* ordered BiSbS1.5Te1.5 (space group Cm): DFT (LDA) (remark: doubtful: it includes the strain energy of another functional's geometry) ΔE_f -0.24 eV per atom
* Mo2Ta (space group Fmmm): AM05 density of states within about 0.2 eV of the Fermi energy 0.527 states/eV per atom, mean Fermi velocity ⟨v_F⟩ 7.347 10⁵ m/s
* HfSiTi (0 0 1) surface (space group Cmcm), 6.4 Å thick layer: DFT-PBEsol work function 3.94 eV
* ordered Ge2.5Si0.5C (space group R3m): DFT-PBE density of states within about 0.4 eV of the Fermi energy 0.114 states/eV per atom
* Al2C3Zr5 (space group C2/m), neutral B interstitial, calculated in a cell of 30 atoms: DFT-PBE density of states within about 0.4 eV of the Fermi energy 0.298 states/eV per atom
* matlockite-type BrFSr (1 0 0) surface (space group P4/nmm), 8.3 Å thick layer: DFT-PBE calculated band gap 4.28 eV
* PtSi2Ti (1 0 0) surface (space group Pmn21), 8.1 Å thick layer: DFT-PBE work function 4.40 eV
* Al3AuLa (space group I4mm), neutral Al-on-Au antisite, calculated in a cell of 25 atoms: DFT-PBEsol average displacement of first-nearest-neighbor atoms away from the defect site 0.043 Å, maximum displacement of a host atom from its unrelaxed position 0.176 Å
* ordered W0.5Mo0.5Se2 (space group Pmma), two-dimensional (2D) nanosheet, layer number N = 1: HSE06@PBE ionisation energy 5.32 eV
* α-HgNa, Na-site Cd (14-fold site), with 6.25% cadmium: DFT-PBE density of states within about 0.4 eV of the Fermi energy 0.388 states/eV per atom
* ZrVZn (space group Imma): DFT-PBE density of states within about 0.4 eV of the Fermi energy 1.141 states/eV per atom
* GeSb (0 0 1) surface (space group Fm-3m), 5.7 Å thick layer: DFT-PBEsol surface formation energy 0.27 J/m^2
* rock salt PbSe (0 0 1) surface, 9.4 Å thick layer: DFT-r2SCAN conduction band minimum below the vacuum level 3.55 eV [measured: PbSe (Fm-3m): electron affinity 4.2 eV]
* CuTe (1 1 0) surface (space group Fm-3m), 5.7 Å thick layer: PET-MAD-S 1.6 (machine-learned potential) surface formation energy 0.52 J/m^2
* Cl6Cs2W, (110) slab, thickness ≈ 7 Å: DFT-r2SCAN density of states within about 0.2 eV of the Fermi energy 1.526 states/eV per atom
* Co (0 0 1) surface (space group Fm-3m), 15.6 Å thick layer: PW91 work function 4.28 eV [measured: Co (fcc, Fm-3m): work function 5 eV]
* GeSeSn2Te2 (11-20) surface (space group P3m1), 6.5 Å thick layer: DFT-HSE06 calculated band gap 0.91 eV
* S5Se (space group C2): DFT (LDA) (remark: doubtful: it relaxed to a cell whose proportions differ from the given one's by over 8%) calculated band gap 1.10 eV
* CMo2N3Nb2 (space group P3m1), neutral C-on-N antisite (site 2 of 3), calculated in a cell of 32 atoms: DFT-PBE density of states within about 0.4 eV of the Fermi energy 0.275 states/eV per atom
* AsGaIn2P2 (0 1 0) surface (space group Imm2), 6.1 Å thick layer: DFT-r2SCAN nearest-neighbor distance averaged over all atoms 2.455 Å, geometric slab thickness excluding atomic radii 4.342 Å, minimum atomic pair distance r_min 2.402 Å
* C4Si3Ti (11-20) surface (space group P3m1), 6.3 Å thick layer: DFT (LDA) conduction band minimum below the vacuum level 4.14 eV
* lautite (AsCuS), (0 0 1) slab, 8.0 Å thick layer: DFT (LDA) work function 4.95 eV
* MgZnO2 (space group R3m), neutral Zn vacancy, 28-atom cell: DFT-PBEsol cell spin magnetic moment 2 μB, largest on-site spin moment 0.259 μB
* AlGaIn4N6 (space group Cm): DFT-PBEsol hole eff. mass (directional harmonic avg.) 0.253 m₀, modulus of rigidity (Hill average) 70.62 GPa, Young's modulus E in the Hill approximation 183.8 GPa, polycrystalline Poisson's ratio ν (Hill average) 0.301, Vickers hardness predicted by an empirical model 10.66 GPa
* ordered Hf0.25Zr0.75N (11-20) surface (space group P-6m2), 4.7 Å thick layer: vdW-DF density of states within about 0.2 eV of the Fermi energy 0.635 states/eV per atom
* hexagonal O3W (space group P6/mmm), neutral W vacancy, calculated in a cell of 24 atoms: DFT-r2SCAN (remark: doubtful: the moment doesn't fit the electron count, so bands are partly filled on this k-mesh) cell spin magnetic moment 2.802 μB, largest on-site spin moment 0.387 μB
* ordered W0.5Mo0.5S2 (space group C2/m), two-dimensional (2D) nanosheet, layer number N = 1: vdW-DF-cx ionisation energy 5.78 eV
* GeLi2O3 (space group Cmc21): LAK (remark: doubtful: it includes the strain energy of another functional's geometry) ΔE_f -2.17 eV per atom
* ordered Hf0.5Zr0.5Ti2VSi4 (space group Cmmm): AM05 density of states within about 0.4 eV of the Fermi energy 0.611 states/eV per atom
* CdI2-type O2Pt, two-dimensional (2D) nanosheet, layer number N = 1: rev-vdW-DF2 calculated minimum direct energy gap 2.108 eV
* SiS2-type BeCl2: rev-vdW-DF2 volume 21.6 Å3/atom [measured: volume 22.58 Å³/atom (diffraction)]
* CdS (space group I-4m2), Cd-site Mn, 25% Mn doping, +2% biaxial strain in the (001) plane: DFT-r2SCAN calculated largest eigenvalue gap in the neighborhood of the Fermi level 1.047 eV, calculated ε(lowest unoccupied) − ε(highest occupied) 1.047 eV [measured: undoped CdS (P63mc): band gap 2.42 eV (bulk)]